We ran PBEsol+D3 on SC16 GaAs in Pa-3, No. 205 (under biaxial strain of +2.4% in the (001) plane) and found that its cell volume per atom is 21.3 Å³/atom. Experiment gives unstrained GaAs (F-43m) a volume of 22.59 Å³/atom (diffraction).

When LiSb3O4Br2 in Amm2 is calculated with HSE, the cell volume per atom is 17.6 Å³/atom.

When RuRh2CoAl4 in R-3m, No. 166 is calculated with GGA-PBEsol, the cell volume per atom is 12.7 Å³/atom.

We ran GGA-PBEsol on HfIrIn5 in P4/mmm, No. 123 and found that its cell volume per atom is 21.3 Å³/atom.

When BaBi2O6 in C2/c, No. 15 is calculated with r²SCAN, the cell volume per atom is 17.4 Å³/atom.

We ran SevenNet-0 (machine-learned potential) on HfZrO4 in I41/a, No. 88 and found that its cell volume per atom is 11.5 Å³/atom.

When Nb2VN3 in I4/mmm is calculated with PET-OMat-S (machine-learned potential), the cell volume per atom is 10.5 Å³/atom.

We ran PET-OMat-S (machine-learned potential) on Sc3VRu4 in R-3m, No. 166 (under biaxial strain of +1.5% in the (0001) plane) and found that its cell volume per atom is 15.9 Å³/atom.

When Mo2Mn2FeCoGa2 in P-4m2 is calculated with GGA-PBEsol, the cell volume per atom is 12.2 Å³/atom.

When α-PbO2-type GeO2 is calculated with PET-OMat-S (machine-learned potential), the cell volume per atom is 9.5 Å³/atom. When GeO2 (P42/mnm) is measured, the volume is 9.22 Å³/atom (diffraction).

We ran HISS+SOC on Ni2Ge in P-62m, No. 189 and found that its cell volume per atom is 11.5 Å³/atom.

We ran r²SCAN on NbCo4Al3 in I4/mmm (+2% biaxial strain in the (001) plane) and found that its cell volume per atom is 12.5 Å³/atom.

When Fe2Co2Al3Si in P4/mmm, No. 123 (uniaxial [001] strain of +2%) is calculated with SevenNet-0 (machine-learned potential), the cell volume per atom is 11.4 Å³/atom.

We ran EAM (force field) on PtPd2Cu9 in P4/mmm, No. 123 (uniaxial [100] strain of -1%) and found that its cell volume per atom is 12.3 Å³/atom.

When Ru2CoPt4Cu in P4/mmm, No. 123 is calculated with HISS (remark: doubtful), the cell volume per atom is 14.6 Å³/atom.

When Cs2AuIrCl6 in Fm-3m, No. 225 is calculated with HSE, the cell volume per atom is 26.9 Å³/atom.

When stannite Cu2CdGeSe4 in I-42m, No. 121 (under biaxial strain of -1.5% in the (100) plane) is calculated with PET-OMat-S+D3(BJ) (machine-learned potential), the cell volume per atom is 22.6 Å³/atom.

We ran GGA-PBEsol on LaSO in Cmce and found that its cell volume per atom is 18.8 Å³/atom. In the lab, it shows a volume of 19.43 Å³/atom (diffraction).

When Ba2SrZn3In9 in Fmm2, No. 42 is calculated with GGA-PBEsol, the cell volume per atom is 26.1 Å³/atom.

We ran optB88-vdW on CS2 in Cmce, No. 64 and found that its cell volume per atom is 25.1 Å³/atom.

When TiTa2Al2 in P4/mbm, No. 127 is calculated with optB88-vdW, the cell volume per atom is 16.9 Å³/atom.

When Ti2MnAu2CoAl2 in P-4m2, No. 115 is calculated with N12, the cell volume per atom is 14.2 Å³/atom.

When TaSn2 in Fddd, No. 70 is calculated with SevenNet-0 (machine-learned potential), the cell volume per atom is 22.5 Å³/atom. Experimentally, TaSn2 (Fddd) has a volume of 22.04 Å³/atom (diffraction).

We ran HSE on HgZnSSe in Cm, No. 8 and found that its cell volume per atom is 24.5 Å³/atom.

When Zn4SSe3 in P3m1, No. 156 is calculated with GGA-PBEsol, the cell volume per atom is 21.6 Å³/atom.

When Mg2HgZnS4 in R3m, No. 160 (R3m ordering, 30% unlike pairs) is calculated with HSE, the cell volume per atom is 22.8 Å³/atom.

When Ti4RuAlC2 in P-6m2 is calculated with MS1, the cell volume per atom is 13.3 Å³/atom.

When Fe3PtPdNi7 in Pmm2, No. 25 is calculated with PET-OMat-S (machine-learned potential), the cell volume per atom is 11.9 Å³/atom.

When CdTiGa2 in P4/mmm, No. 123 is calculated with GGA-PBEsol, the cell volume per atom is 16.3 Å³/atom.

When Ba3IrO6 in C2/m, No. 12 (under biaxial strain of -1.2% in the (010) plane) is calculated with r²SCAN, the cell volume per atom is 16.7 Å³/atom.

We ran EAM (force field) on Fe5Co2Ni in Cmm2 and found that its cell volume per atom is 11.5 Å³/atom.

We ran HSE on HgZn4S2Se3 in R3m, No. 160 and found that its cell volume per atom is 23.0 Å³/atom.